Simulation summary

[r2SCAN] AlGaN₂ [Pmn2₁], -4.5% biaxial strain in the (001) plane: longest distance from Ga to its first shell of neighbours = 1.926 Å, strain normal to the (001) plane = 2.201 %
[HSE06] Ta2Cu [I4/mmm], on the lattice of Ta2Pt: calculated band gap = 0.00 eV
[PBEsol] AuCsSe₂Zn [Cmme]: bulk modulus = 23 GPa
[r2SCAN] CaInSeS [R3m]: density = 4.477 g/cm³, mean distance to the nearest neighbour = 2.877 Å, lattice constant a = 4.071 Å, lattice constant c = 20.61 Å, mean distance from the In site to its 6 nearest neighbours = 2.927 Å
[WC] Au₂BiPb₂Sb [P-4m2] (remark: doubtful): density of states within about 0.4 eV of the Fermi level = 0.363 states/eV per atom
[PET-OMat-S (machine-learned potential)] cubic spinel cadmium indate, +1% biaxial strain in the (110) plane: volume = 14.7 Å³ per atom [measured: unstrained CdIn2O4 (Fd-3m): volume = 13.75 Å³/atom (diffraction)]
[MACE-MPA-0 (machine-learned potential)] Pt₂Sc₃Zn [P4/mmm]: elastic constant C44 = 55.76 GPa, Poisson's ratio (Hill average) = 0.314, longitudinal speed of sound in a polycrystal = 4.284 km/s, transverse speed of sound in a polycrystal = 2.230 km/s, elastic Debye temperature = 283.1 K
[MS-PBEl] CFeMgNi₂ [P4/mmm], -0.5% uniaxial strain along [100]: net magnetic moment = 0.36 μB per atom